Simulation summary

compound, symmetry, case, measured, theory, result
B1 Pb1 Rh3, No. 221, -, -, r2SCAN meta-GGA, theoretical density 12.15 g/cm3; energy relative to competing phases 49 meV atom⁻¹; crystal binding energy relative to isolated atoms 5.29 eV/atom; total density of states (TDOS) at EF 0.28 per eV per atom
CrB-type NiB(111) slab, -, non-spin-polarized, -, r2SCAN meta-GGA, workfunction 5.28 eV
rock-salt AgBr, -, -, "band gap = 2.5 eV (powder, UV-vis diffuse reflectance)", an optimally tuned hybrid with spin-orbit coupling, theoretical VBM–CBM gap 2.82 eV
BaAgAs, P4/nmm, -, -, r2SCAN meta-GGA, magnetic moment per atom 0.00 μB/atom
F6 K1 Na1 Si1, No. 216, site: K, -, r2SCAN+U ΔSCF estimate, estimated E_CBM − E_5d for Eu²⁺ 0.53 eV
K1 Na3 P4 Th2, No. 164, -, -, HSE06 hybrid DFT, theoretical VBM–CBM gap 2.13 eV
PbSnI4, C2/m, (100) surface, -, band alignment in G0W0 (on r2SCAN's bands), ionisation energy of the most stable surface (G₀W₀) 6.93 eV; depth of the G0W0 quasiparticle conduction band edge below the vacuum level 3.82 eV
Br1 N2 O4 Pa3(0001) slab, No. 166, -, -, GGA-PBE, E_vac − E_VBM 6.89 eV
O3 Sb1 Tl1, No. 227, -, O3 Sb1 Tl1 (P6322): volume = 17.40 Å³/atom (diffraction), r2SCAN+rVV10, volume 14.8 Å^3/atom
Cd1 Cs1 Lu1 Te3, No. 63, H interstitial, -, "the study of a defect (r2SCAN+rVV10, against HSE06's band edges)", "energy of formation of the defect with the Fermi energy at the gap centre, in the growth limit that favours it 1.82 eV; ΔE_form(H_i, q = +1) at the VBM 1.10 eV"
"WS2:Ta (N_Ta = 10^19 cm⁻³, T_growth = 900 °C, anion share = 0.5)", -, -, -, VASP (PBEsol with hybrid band edges), log₁₀(p/cm⁻³) 17.64; log₁₀(solubility/cm⁻³) 20.51; dopant supersaturation -0.799 eV
Cu Σ5(310) STGB with Ca segregation, -, -, -, our DFT code (PBE), grain boundary energy (GBE) -0.553 J/m2; energy of segregation -1.87 eV per solute; energy of segregation of the least tightly bound solute -1.87 eV; GB expansion δz 1.40 Å